Calculated properties

boron nitride [F4̄3m], ε_[111] = -1.5%, uniaxial | PBEsol (remark: without LO-TO splitting) | highest Γ-point phonon frequency 1092 cm⁻¹ [expt.: unstrained BN (zinc blende, F-43m): highest zone-centre phonon 1055 cm⁻¹ (UV Raman)]
Na3LiTe2 [P-4m2] | PBEsol (remark: without LO-TO splitting) | highest Γ-point phonon frequency 262 cm⁻¹